compound  symmetry  functional  result  lab value
purple plague (AuAl2)  Fm-3m  DFT (PBE)  stiffness matrix element C44 49.51 GPa; Drude ħω_p (rms average over x, y and z) 7.589 eV; product of resistivity and electron mean free path, averaged over directions 10.22 10⁻¹⁶ Ω m²; ν (Hill average) 0.338; longitudinal sound speed in the polycrystalline material 4.564 km s⁻¹; isotropic aggregate VS 2.260 km s⁻¹  -
AlVC2  P3m1  PET-OMat-S (machine-learned potential)  stiffness matrix element C44 61.97 GPa  -
rock-salt HfN  Fm-3m  DFT (PBE)  stiffness matrix element C44 120.0 GPa; ν (Hill average) 0.255; longitudinal sound speed in the polycrystalline material 5.941 km s⁻¹; isotropic aggregate VS 3.408 km s⁻¹; θD from elastic constants 497.1 K  C44 = 150 GPa (295 K, neutron scattering), Poisson's ratio = 0.25 (cubic), Debye temperature = 421 K (calorimetric)
CrVHfN3  I4mm  MACE-MPA-0 (machine-learned potential)  stiffness matrix element C44 61.30 GPa; ν (Hill average) 0.319; longitudinal sound speed in the polycrystalline material 6.145 km s⁻¹; isotropic aggregate VS 3.169 km s⁻¹; θD from elastic constants 488.6 K  -
Zr5Bi3Sb  P6_3/mcm  MACE-MPA-0 (machine-learned potential)  stiffness matrix element C44 43.91 GPa; ν (Hill average) 0.291; longitudinal sound speed in the polycrystalline material 4.142 km s⁻¹; isotropic aggregate VS 2.249 km s⁻¹; θD from elastic constants 261.3 K  -
Ge3Si3N8  R3  PET-OMat-S (machine-learned potential)  stiffness matrix element C44 108.2 GPa; ν (Hill average) 0.263; estimated Vickers hardness (empirical correlation) 18.39 GPa; longitudinal sound speed in the polycrystalline material 9.078 km s⁻¹; isotropic aggregate VS 5.144 km s⁻¹; θD from elastic constants 773.5 K  -
CsCl-type MgAg  -  DFT (PBEsol)  stiffness matrix element C44 56.05 GPa; Tm 1088 K; ν (Hill average) 0.309; longitudinal sound speed in the polycrystalline material 4.316 km s⁻¹; isotropic aggregate VS 2.269 km s⁻¹; θD from elastic constants 290.0 K  C44 = 47.5 GPa (at 300 K, by ultrasonic pulse-echo, on a single crystal), melting point = 820 °C, or 1093 K
In2GaAlO6  P-6m2  SevenNet-l3i5 (machine-learned potential)  stiffness matrix element C44 95.68 GPa; ν (Hill average) 0.305; longitudinal sound speed in the polycrystalline material 6.725 km s⁻¹; isotropic aggregate VS 3.560 km s⁻¹; θD from elastic constants 522.9 K  -
PbSnSSe  R3m  PET-OMAD-S (machine-learned potential)  stiffness matrix element C44 44.68 GPa; ν (Hill average) 0.297; longitudinal sound speed in the polycrystalline material 3.499 km s⁻¹; isotropic aggregate VS 1.880 km s⁻¹; θD from elastic constants 211.0 K  -
Al2NP  R3m  DFT (r2SCAN)  stiffness matrix element C44 57.68 GPa  -
TaP  I41md  PET-MAD-S 1.6+D3(BJ) (machine-learned potential)  stiffness matrix element C44 102.3 GPa; ν (Hill average) 0.259; longitudinal sound speed in the polycrystalline material 5.289 km s⁻¹; isotropic aggregate VS 3.018 km s⁻¹; θD from elastic constants 401.2 K  -
InGa2NAs2  P3m1  PET-OMAD-S (machine-learned potential)  stiffness matrix element C44 27.72 GPa  -